First-principles data

We ran r²SCAN+rVV10 on TlSiTe2 (space group I-42m) and found that its total magnetic moment per atom is 0.00 μB per atom.
We ran r²SCAN+rVV10 on CdSe (space group Fm-3m) and found that its density is 7.03 g cm⁻³, its E_hull (compound itself excluded from the hull) is 59 meV atom⁻¹ and its atomization energy per atom is 2.68 eV per atom. In the lab, CdSe (P63mc) shows a cohesive energy of 484 kJ/mol (heats of formation). In the lab, CdSe (hexagonal, P63mc) shows a density of 5684 kg/m³ (single crystal, 298 K).
When gallium molybdate (space group R-3) is calculated with r²SCAN, the density is 3.71 g cm⁻³, the E_hull (compound itself excluded from the hull) is -5 meV atom⁻¹ and the atomization energy per atom is 5.41 eV per atom.
We ran r²SCAN on Ba5In3HfTa3O18 (space group P3m1) and found that its E_f is -2.94 eV per atom.
We ran r²SCAN+rVV10 on Bi4Se3S3 (space group Pmc21) and found that its density is 7.30 g cm⁻³, its E_hull (compound itself excluded from the hull) is 11 meV atom⁻¹ and its atomization energy per atom is 3.19 eV per atom.
We ran r²SCAN on V8O15 (space group C2/m) and found that its total magnetic moment per atom is 0.43 μB per atom.
When Pd3S2(10-11) (space group R32) is calculated with RPBE, the work function φ is 4.72 eV.
When the (001) surface of RbMgAs (space group P4/nmm) is calculated with HSE06, as a correction to r²SCAN+rVV10, the HSE06-calculated ionization energy (IE) is 1.94 eV and the E_vac − E_CBM (HSE06, most stable face) is 0.07 eV.
When Zn2SnSiN4 (space group Pmn21) is calculated with r²SCAN+rVV10, the volume per atom is 11.7 Å3/atom.
We ran r²SCAN on HfZr4Ge3(1 1 0) (space group I4/mcm) and found that its surface energy γ is 1.83 J/m².
When WZnAl2 (space group I4/mmm) is calculated with r²SCAN, the density is 8.63 g cm⁻³, the E_hull (compound itself excluded from the hull) is -17 meV atom⁻¹, the atomization energy per atom is 4.31 eV per atom and the DOS at EF is 0.07 per eV per atom.
When ReAs (space group P213) is calculated with HSE06, the theoretical smallest direct band-gap energy Eg,dir is 1.69 eV and the theoretical SOC-corrected band gap is 0.91 eV.
When BiFeF4 (space group P4/nnc) is calculated with r²SCAN, the total magnetic moment per atom is 0.00 μB per atom.
When silver aluminum sulfide (space group R-3m) is calculated with r²SCAN+rVV10, the volume per atom is 19.4 Å3/atom. Measurements on AgAlS2 (P3m1) find a volume of 18.14 Å³/atom (diffraction).
When SrZn6Pd7F42 (space group R-3) is calculated with r²SCAN0, the volume per atom is 12.4 Å3/atom.
We ran r²SCAN on BaSi2 (space group P4332) and found that its E_f is -0.43 eV per atom. In the lab, BaSi2 (Pnma) shows a formation enthalpy of -140 kJ/mol (powder, Knudsen effusion vapour pressures).